Simulation summary

| Crystal | Space group | System | Method | Remark | Result | experiment |
|---|---|---|---|---|---|---|
| h-BN | - | -2.4% [0001] uniaxial strain | GW (G₀W₀@PBE) | - | computed smallest direct gap 4.846 eV | BN (hexagonal (layered), P63/mmc): smallest direct gap 6.42 eV (film, 300 K, photocurrent excitation spectroscopy) |
| TaNiAl2 | I4/mmm | - | PBEsol | - | density of states within about 0.2 eV of the Fermi level 0.821 states/eV per atom; mean Fermi velocity 2.673 10⁵ m/s | - |
| TaWS2Se2 | No. 156 | -0.75% [11-20] uniaxial strain | PBE+D3(BJ) | - | density of states within about 0.2 eV of the Fermi level 0.426 states/eV per atom; energy relative to the unstrained cell 0.725 meV/atom; uniaxial stress, positive in tension -1.439 GPa | - |
| B20 NiSi | No. 198 | - | SevenNet-l3i5 (machine-learned potential) | - | formation energy -0.44 eV per atom | NiSi (Pnma): formation enthalpy -89.6 kJ/mol, or -0.464 eV/atom (298 K) |
| Mg6S4SeTe | P3m1 | - | PBE | - | volume 25.9 Å³ per atom | - |
| Ta5Co11 | No. 99 | - | PBEsol | - | density of states within about 0.4 eV of the Fermi level 1.082 states/eV per atom; spin polarisation near the Fermi level -15.62 %; largest spin moment on one atom 0.829 μB | - |
| rhombohedral BaTiO3 | No. 160 | - | PBEsol | doubtful | electron effective mass 1.02 electron masses | BaTiO3 (P4mm): electron mass 6.5 m_e (n-type) |
| Rb2ClBr | No. 123 | +3% (001) biaxial strain, out-of-plane dimension fixed | GW (G₀W₀@PBE) | - | computed smallest direct gap 6.436 eV | - |
| WTe2 | - | sheet, uniaxial strain of -0.8% in the sheet plane, transverse to the shortest primitive vector | HSE06@PBE | doubtful: the step to a band edge, which was taken from another method's bands, may not hold here | electron affinity 3.11 eV | - |
| Sn3GeO8 | Pmmm | - | r2SCAN | - | computed band gap 1.10 eV | - |
| Ba3ZrTi2O9 | No. 38 | - | rigid-ion Morse (force field) | doubtful | volume 13.5 Å³ per atom | - |
| PbGeO2 | No. 12 | under an applied pressure of 3 GPa | LDA | - | volume 14.9 Å³ per atom | - |
| InGa2AlSb4 | No. 25 | - | HSE06 | - | computed band gap 0.74 eV | - |
| CuCd | Pm-3m | +1% biaxial strain in the (001) plane | PET-OMat-S (machine-learned potential) | - | volume 16.3 Å³ per atom | - |
| hexagonal-diamond Ge | P63/mmc | - | GFN1-xTB (tight binding) | - | volume 24.3 Å³ per atom | Ge (Fd-3m): volume 22.64 Å³/atom (298 K, diffraction) |
| Sr2ZrTiO6 | P4/mcc | - | PBEsol | - | volume 12.8 Å³ per atom | - |
| SiSe2 | No. 72 | fixed SiS2 cell | HSE06@PBE | - | computed smallest direct gap 2.434 eV | - |
| Sn2NbTiO6 | No. 107 | - | SevenNet-0 (machine-learned potential) | doubtful: it relaxed to a cell whose proportions differ from the given one's by over 8% | elastic constant C44 29.84 GPa; Poisson's ratio (Hill average) 0.262; longitudinal speed of sound in a polycrystal 3.952 km/s; transverse speed of sound in a polycrystal 2.244 km/s; elastic Debye temperature 305.6 K | - |
| Na3Cl2I | No. 164 | - | LDA | - | formation energy -1.81 eV per atom | - |
| ScFe4AlN2 | No. 187 | fixed ScTi4AlN2 cell | PBEsol | - | magnetic moment 0.53 μB per atom | - |
| defect chalcopyrite CdAl2S4 | No. 82 | - | WC | - | volume 22.2 Å³ per atom | volume 22.82 Å³/atom (diffraction) |
| Sc2InGaO6 | No. 8 | Cm atomic arrangement with 57% mixed pairs | SevenNet-0 (machine-learned potential) | - | volume 13.2 Å³ per atom | - |
| ThCu2H2 | No. 191 | - | r2SCAN | - | density 9.783 g/cm³; mean distance to the nearest neighbour 2.066 Å; lattice constant a 4.238 Å; lattice constant c 3.942 Å; mean distance from the Cu site to its 2 nearest neighbours 1.971 Å | - |
| HfVN2 | P4/mmm | spins alternating (100) planes | PBEsol | - | density of states within about 0.4 eV of the Fermi level 0.565 states/eV per atom; largest spin moment on one atom 1.341 μB; energy relative to the ferromagnetic start -35.37 meV per V atom | - |
| ScBiO2Te | I4mm | - | MACE-MPA-0+D3(BJ) (machine-learned potential) | - | formation energy -1.99 eV per atom | - |
| Ta3Mo2CrN6 | No. 12 | - | PET-OMat-S (machine-learned potential) | - | volume 10.2 Å³ per atom | - |
| In2Al3N5 | No. 160 | +2% (0001) biaxial strain, out-of-plane dimension fixed | PET-MAD-S 1.6+D3(BJ) (machine-learned potential) | - | energy relative to the unstrained cell 13.01 meV/atom; mean in-plane stress, positive in tension 8.021 GPa | - |
| ZrW2N3 | No. 139 | - | PW91 | - | density of states within about 0.2 eV of the Fermi level 0.498 states/eV per atom | - |
| LuY2O4Cl | P4/mmm | - | SevenNet-0 (machine-learned potential) | - | formation energy -3.28 eV per atom | - |
| Hf2SnSiO8 | No. 2 | (010) in-plane biaxial strain of +1% | PBEsol | - | lattice constant a 4.738 Å; lattice constant b 5.484 Å; lattice constant c 5.597 Å; density 7.794 g/cm³; mean distance to the nearest neighbour 1.915 Å; shortest distance from O to its first shell of neighbours 1.815 Å | - |
| B8 AlAs | - | - | GFN1-xTB (tight binding) | doubtful: it relaxed to a cell whose proportions differ from the given one's by over 8% | volume 16.7 Å³ per atom | AlAs (F-43m): volume 22.67 Å³/atom (diffraction) |
| RuAl2 | Fddd | - | LDA | doubtful: the gap is so narrow that the bands may be crossed or inverted | computed smallest direct gap 1.208 eV | - |